According to AM05, Mg₃SeTe₂ (#164) has a mean atomic volume of 24.4 Å3/atom.
According to MACE-MPA-0 (machine-learned potential), tantalum vanadium selenide (TaVSe₅) (#107) (at a pressure of 1 GPa) has a mean atomic volume of 36.4 Å3/atom.
According to PBEsol+D3, ordered Ga₀.₂₅Al₀.₇₅N (#215) (at a pressure of 4 GPa) has a mean atomic volume of 10.4 Å3/atom.
According to LDA, wurtzite BN (+0.5% equibiaxial strain in (101̄0)) has a mean atomic volume of 5.8 Å3/atom. Experimentally, unstrained BN (F-43m) has a volume of 5.91 Å³/atom (diffraction).
At the optB88-vdW level, WSeTe (#160) shows a mean atomic volume of 23.7 Å3/atom.
According to r2SCAN, Au4InSb (R3) has a mean atomic volume of 20.4 Å3/atom.
At the PET-OMAD-S (machine-learned potential) level, tungsten cobalt boride (W₂CoB₂) (#71) (-0.5% uniaxial strain parallel to [100]) shows a mean atomic volume of 10.1 Å3/atom. When unstrained W2CoB2 (Immm) is measured, the volume is 10.26 Å³/atom (diffraction).
At the PBE+D3(BJ) level, ordered W₀.₂₅Mo₀.₇₅STe (#6) (+1.5% equibiaxial strain in (001)) shows a mean atomic volume of 21.0 Å3/atom.
At the PBE level, the Ti-Mg compound TiMg (#221) shows a mean atomic volume of 18.9 Å3/atom.
According to PBEsol, hafnium titanium oxide (Hf₂TiO₆) (#71) has a mean atomic volume of 10.2 Å3/atom.
According to EAM (force field), the Cu-Al compound CuAl₅ (#59) (at a pressure of 4.5 GPa) has a mean atomic volume of 14.2 Å3/atom.
According to PET-OMAD-S+D3(BJ) (machine-learned potential), ordered WS₁.₂₅Se₀.₇₅ (#6) (Pm ordered phase, 46% dissimilar pairs) has a mean atomic volume of 17.5 Å3/atom.
At the GFN1-xTB (tight binding) level, ZrSi5N8 (Pm) (-2.4% biaxial strain in the (100) plane) shows a mean atomic volume of 11.7 Å3/atom.
At the optB88-vdW level, lithium tantalum oxide (Li₅TaO₅) (#12) (-1.6% uniaxial strain parallel to [100]) shows a mean atomic volume of 9.9 Å3/atom.
At the LDA level, gamma-TiCu (P4/nmm) (at 3 GPa) shows a mean atomic volume of 13.2 Å3/atom. Measurements on TiCu (P4/nmm) at ambient pressure find a volume of 14.22 Å³/atom (diffraction).
At the SevenNet-l3i5 (machine-learned potential) level, D88 Ti₅Si₃ shows a mean atomic volume of 15.5 Å3/atom. In experiments on it, the volume is 15.57 Å³/atom (diffraction).
At the r2SCAN level, zirconium tantalum tungsten carbide (ZrTa₂W₂C₅) (#44) shows a mean atomic volume of 11.1 Å3/atom.
At the GFN1-xTB (tight binding) level, WTi₃CN₃ (#156) (+1% uniaxial strain parallel to [112̄0]) shows a mean atomic volume of 9.7 Å3/atom.
According to PET-MAD-S 1.6 (machine-learned potential), palladium lead silicide (Pd₈Pb₃Si) (#187) (at a pressure of 8 GPa) has a mean atomic volume of 16.3 Å3/atom.
According to SevenNet-l3i5 (machine-learned potential), PdAu6AgIn2 (P3m1) (at 1 GPa) has a mean atomic volume of 20.6 Å3/atom.
At the PBEsol level, niobium molybdenum nitride (NbMo₅N₆) (#12) (-3% uniaxial strain parallel to [001]) shows a mean atomic volume of 9.8 Å3/atom.
According to MACE-MPA-0 (machine-learned potential), tetragonal WSi₂ (-2% equibiaxial strain in (001)) has a mean atomic volume of 13.1 Å3/atom. In the lab, unstrained WSi2 (I4/mmm) shows a volume of 13.48 Å³/atom (diffraction).
According to PBEsol, ordered Cd₂PbS₁.₅Se₁.₅ (#156) has a mean atomic volume of 29.2 Å3/atom.
According to PBE, wurtzite MgO (P63mc) has a mean atomic volume of 12.5 Å3/atom. When MgO (Fm-3m) is measured, the volume is 9.33 Å³/atom (diffraction).
At the PBE level, emplectite CuBiS₂ (+1.5% uniaxial strain parallel to [100]) shows a mean atomic volume of 22.7 Å3/atom. When unstrained CuBiS2 (Pnma) is measured, the volume is 21.81 Å³/atom (diffraction).
According to PET-OMAD-S+D3(BJ) (machine-learned potential), ordered In₀.₂Ga₀.₈As (#119) has a mean atomic volume of 23.0 Å3/atom.
According to PBEsol, Bi₂VSbO₈ (#82) has a mean atomic volume of 13.1 Å3/atom.
At the PBEsol+D3(BJ) level, NaICl₂ (#166) shows a mean atomic volume of 27.1 Å3/atom.
According to PET-OMAD-S (machine-learned potential), BAlAsSb (#160) has a mean atomic volume of 20.3 Å3/atom.
At the PBE level, CsCl-type RuSi (#221) (-3% uniaxial strain parallel to [110]) shows a mean atomic volume of 12.6 Å3/atom.
According to PBE+D3, ordered Cd₀.₅Zn₀.₅S₀.₂₅Te₀.₇₅ (#8) has a mean atomic volume of 29.2 Å3/atom.
At the PET-OMat-S (machine-learned potential) level, iron cobalt boride (FeCoB) (#38) shows a mean atomic volume of 8.9 Å3/atom.